Within r²SCAN, V$_4$Sr$_4$O$_{11}$ in Cmmm is found to have a bulk modulus of 154 GPa. Within r²SCAN, Ba6Ga2O8(O2) in I4/m is found to have a bulk modulus of 70 GPa. Within r²SCAN, Ra$_3$Si$_6$O$_9$N$_4$ in P3 is found to have a bulk modulus of 94 GPa. Ni2MnTe3 in P21/m was studied in r2SCAN+rVV10, where its bulk modulus equals 31 GPa. Within r²SCAN, Zn$_4$MgSe$_5$ in Cmc2$_1$ is found to have a bulk modulus of 61 GPa. LuMg2Ir in Cmcm was studied in r²SCAN, where its bulk modulus equals 81 GPa. PrPdAl in P-62m was studied in r²SCAN, where its bulk modulus equals 88 GPa. Within r²SCAN, RbLa2Mn2O7 in I4/mmm is found to have a bulk modulus of 156 GPa. RhNdGe$_3$ in I4mm was studied in r²SCAN, where its bulk modulus equals 108 GPa. GaSr$_6$N$_5$ in P6$_3$/mcm was studied in r²SCAN, where its bulk modulus equals 67 GPa. Nd4SbTe3 in I4/mmm was studied in r²SCAN, where its bulk modulus equals 61 GPa. Within r2SCAN+U, chromatite (calcium chromate) is found to have a bulk modulus of 80 GPa. When CaCrO4 (I41/amd) is measured, the bulk modulus is 103.7 GPa (powder, energy-dispersive X-ray diffraction in a diamond anvil cell).